Computed values

crystal; space group; case; functional; remark; result; observed
triclinic C14H10In2Cl4O4; P-1, triclinic; -; rVV10; doubtful: it relaxed to a cell whose proportions differ from the given one's by over 8%; formation energy -0.52 eV per atom; -
orthorhombic Ag2ZrSSe2; Cmc2_1, orthorhombic; -; GGA-PBEsol; doubtful; mean electron effective mass 0.52 electron masses; -
trigonal Mg2Ga2Te2Se3; P-3m1, trigonal; -; rev-vdW-DF2; -; "shear modulus (Hill average) 15.31 GPa; Young's modulus (Hill average) 39.75 GPa; elastic constant C11 67.94 GPa; elastic constant C12 35.70 GPa; elastic constant C13 13.06 GPa; elastic constant C33 48.30 GPa"; -
TaCoNiAl5; Pmm2; -; GGA-PBEsol; without LO-TO splitting; highest zone-center phonon frequency 418 cm⁻¹; -
monoclinic C5H10N2O6; P2_1, monoclinic; at p = 6 GPa; r2SCAN+D3(BJ); -; "lattice constant a 5.833 Å; lattice constant b 6.456 Å; lattice constant c 8.785 Å; density 1.954 g/cm³; mean distance to the nearest neighbour 1.089 Å; shortest distance from O to its first shell of neighbours 0.999 Å"; C5H10N2O6 (P21): a = 6.641, b = 6.916, c = 9.05 Å (80 K, X-ray diffraction, on the paper's own axes)
trigonal intermetallic Ti3Mn8Al; P3m1, trigonal; -; MACE-MPA-0 (machine-learned potential); -; "shear modulus (Hill average) 65.64 GPa; Young's modulus (Hill average) 175.1 GPa; elastic constant C11 274.6 GPa; elastic constant C12 138.0 GPa; elastic constant C13 119.6 GPa; elastic constant C33 277.4 GPa"; -
tetragonal intermetallic Ta5Ir4Pd; P4/mmm, tetragonal; -; GGA-PBEsol; -; density of states within about 0.2 eV of the Fermi level 0.722 states/eV per atom; -
tetragonal intermetallic FeCo2Sn; P4/mmm, tetragonal; -; GGA-PBEsol; doubtful; density 9.428 g/cm³; -
trigonal niobium carbide Nb2C; P-3m1, trigonal; -; MS-PBEl; -; volume 14.0 Å³ per atom; -
tetragonal BaRu2SiP; I4mm, tetragonal; uniaxially strained by -2% along [001]; HSE; -; volume 19.5 Å³ per atom; -
orthorhombic intermetallic Ni3Li; Pmm2, orthorhombic; -; PET-OMat-S (machine-learned potential); -; formation energy -0.01 eV per atom; -
L12 TiPd3; -; (111) biaxial strain, ε = +1.2%; HSE; -; "energy relative to the unstrained cell 5.025 meV/atom; mean in-plane stress, positive in tension 4.391 GPa"; -
tetragonal intermetallic Ta4Mn; I4/m, tetragonal; -; HISS; -; volume 16.7 Å³ per atom; -
monoclinic intermetallic TaRh2Al5; Cm, monoclinic; -; TM; doubtful: it includes the strain energy of another functional's geometry; formation energy -0.46 eV per atom; -
orthorhombic Li2AuTaSe2S2; Fmm2, orthorhombic; with the lattice vectors of Li2AgTaSe2S2; GW (G₀W₀@HSE06); -; calculated smallest direct gap 2.197 eV; -
orthorhombic intermetallic TaIr; Cmcm, orthorhombic; -; r²SCAN; -; "density 18.89 g/cm³; mean distance to the nearest neighbour 2.617 Å; lattice constant a 2.960 Å; lattice constant b 10.09 Å; lattice constant c 4.393 Å; mean distance from the Ir site to its 11 nearest neighbours 2.802 Å"; -